With DFT-PBEsol, we obtain for cubic Ga₃U [Pm3̄m, no. 221] a lattice constant a of 4.198 Å. As measured, it has a = 4.256 Å (X-ray diffraction).

With DFT-HSE06, we obtain for orthorhombic CuAgBaS₂ [Cmme, no. 67] a calculated band gap of 2.1 eV.

With BEEF-vdW, we obtain for a neutral Hf vacancy (V_Hf) (12-fold site) in monoclinic Hf₃PTe₃ [P2₁/m, no. 11] (periodic cell with 28 atoms) a density of states within about 0.4 eV of the Fermi level of 0.413 states/eV per atom.

Calculations on orthorhombic Mo₂TiZrW₄S₁₆ [Amm2, no. 38] with r2SCAN+rVV10 yield a density of states within about 0.4 eV of the Fermi level of 0.247 states/eV per atom and an energy of mixing from W2TiMoS8 and W2ZrMoS8 in the Pmm2 structure of 0.707 meV/atom.